First-principles data

W2Mo2Se7Te (Pm), Mo_Se^{×} center (site 2 of 7), 24-atom cell, μ_i = μ_i(pure element) by PBE (remark: doubtful: it includes the strain energy of another functional's geometry) -> formation enthalpy 4.56 eV
PbZnS2 (P63mc), Bi_Pb center, substituted fraction x = 1/8 by PBEsol (remark: doubtful: it includes the strain energy of another functional's geometry) -> ΔE_sub 0.96 eV
KHg2, slab model of the (110) surface, ≈9 Å thick, Hg → Au substitution at the outermost Hg sites by PBEsol -> average nearest-neighbor distance ⟨d_NN⟩ 2.989 Å, vertical distance between the top and bottom atoms 7.076 Å, nearest-neighbor distance between a substituted site and the rest of the film 2.764 Å
InAlSb2 (P3m1) by PBEsol -> atomic volume 31.9 Å^3/atom
Si6Ge5Sn (P3m1), P_Si center (site 4 of 6), substituted fraction x = 1/18 by r²SCAN+rVV10 -> calculated maximum gap around the Fermi energy 0.609 eV, calculated highest occupied to lowest unoccupied eigenvalue gap 0.000 eV
SnC (tin carbide) (P63mc), (10-10) facet, H-terminated 9.2 Å slab by PBEsol -> EA 2.75 eV
α-Si3N4 (P31c) by HSE06@PBE -> calculated maximum gap around the Fermi energy 6.132 eV, calculated highest occupied to lowest unoccupied eigenvalue gap 6.132 eV; vs experimental value: optical gap 5.6 eV (powder, diffuse reflectance edge)
W (Im-3m), (111) surface, 4.6 Å film by EAM (force field) -> surface formation energy 2.99 J/m²; vs experimental value: W (Im-3m): mean surface energy 3 J/m²
NaAgF2 (P4/mmm) by PBEsol -> calculated bandgap 0.28 eV
(001) tetragonal tungsten disilicide surface (I4/mmm), film thickness 11.7 Å by PBE -> electronic DOS in a window of about ±0.2 eV centered on the Fermi energy 0.516 states/eV per atom
LuInAsCl, In_Lu^{×} center in a sheet, supercell of 36 atoms by HSE06+D4 -> calculated highest occupied to lowest unoccupied eigenvalue gap 0.879 eV
HfZrCl8 (P2) by PBE+D3(BJ) (remark: doubtful) -> atomic volume 27.3 Å^3/atom
(11-20) KYS2 surface (R-3m), film thickness 10.1 Å by HSE06@PBE -> calculated bandgap 3.22 eV; vs experimental value: KYS2 (R-3m): optical gap 4.01 eV (at room temperature, from photoluminescence excitation spectra, on an Eu-doped single crystal)
Lu2Zn17 (R-3m) by PET-OMat-S (machine-learned potential) -> atomic volume 15.9 Å^3/atom; vs experimental value: volume 15.85 Å³/atom (diffraction)
In2Ga5P7 (Imm2) by r²SCANh -> calculated maximum gap around the Fermi energy 2.110 eV, calculated highest occupied to lowest unoccupied eigenvalue gap 2.110 eV
SnSiGe2 (R3m) by PBE -> electronic DOS in a window of about ±0.4 eV centered on the Fermi energy 0.087 states/eV per atom
MoSi3C4 (P3m1) by PET-OMat-S (machine-learned potential) -> lowest optical-branch frequency at the BZ center (negative for an imaginary mode) 101.3 cm^-1
(010) Al6As5P surface (Cm), film thickness 12.1 Å by PBE+D3 -> ionisation energy 5.37 eV
Fe6Al2C (P4/mmm), Mo_Fe center (14-fold site), substituted fraction x = 1/24 by r2SCAN -> electronic DOS in a window of about ±0.4 eV centered on the Fermi energy 0.634 states/eV per atom, DOS spin polarization near E_F -37.91 %, total magnetization of the cell 49.89 μB, largest atomic spin magnetic moment 2.696 μB
(010) Al2InGa3Sb6 surface (Cm), film thickness 19.7 Å by HSE03 -> calculated E_g (direct) 0.957 eV
(11-20) Sn2GeSeTe2 surface (P3m1), film thickness 8.5 Å by SCAN -> calculated E_g (direct) 0.768 eV
(100) WGeSi surface (P4/nmm), film thickness 8.1 Å by PET-MAD-S 1.6 (machine-learned potential) -> surface formation energy 2.41 J/m²
Mg8S7Se (P3m1), V_Mg^{×} center (site 4 of 8), 48-atom cell, μ_i = μ_i(pure element) by AM05 (remark: doubtful: it includes the strain energy of another functional's geometry) -> formation enthalpy 6.08 eV
GeSnSi4N8 (Pm) by MACE-MPA-0 (machine-learned potential) -> heat of formation -0.69 eV/atom